PET-OMat-S+D3(BJ) (machine-learned potential) run on Cl4 Hf1 (P2/c) finished: volume = 27.4 Å³/atom; vs measured: volume = 27.35 Å³/atom (diffraction)
PBEsol run on Ir1 Pd1 (P4/mmm) finished: volume = 14.2 Å³/atom
PBEsol run on Co2 Fe1 Ni4 (R3̄m) finished: volume = 10.5 Å³/atom
SevenNet-0 (machine-learned potential) run on ordered NiGe₀.₅Si₀.₅ (Pmn2₁) finished: volume = 12.9 Å³/atom